compound; symmetry; case; functional; result; observed
Si4Ge3C; P-43m, #215; point defect Pb_Ge, sublattice concentration 1/12; MACE-MPA-0 (machine-learned potential); substitution energy 1.02 eV; -
ordered Cd0.5Hg0.5Se; P3m1, #156; -; HSEsol; "calculated largest spacing between adjacent energy levels near the Fermi level 0.471 eV; calculated HOMO-LUMO gap 0.471 eV"; -
cinnabar mercury(II) telluride; -; point defect I_Te, sublattice concentration 1/12; DFT (PBEsol); "calculated largest spacing between adjacent energy levels near the Fermi level 0.386 eV; calculated HOMO-LUMO gap 0.000 eV"; undoped HgTe (F-43m): band gap 0 eV (a semimetal, at an unstated temperature)
ordered WS0.5Se1.5; P3m1, #156; point defect V_Se^× (site 3 of 3), 24-atom simulation cell; HSE06 hybrid DFT; "calculated largest spacing between adjacent energy levels near the Fermi level 1.089 eV; calculated HOMO-LUMO gap 1.089 eV"; -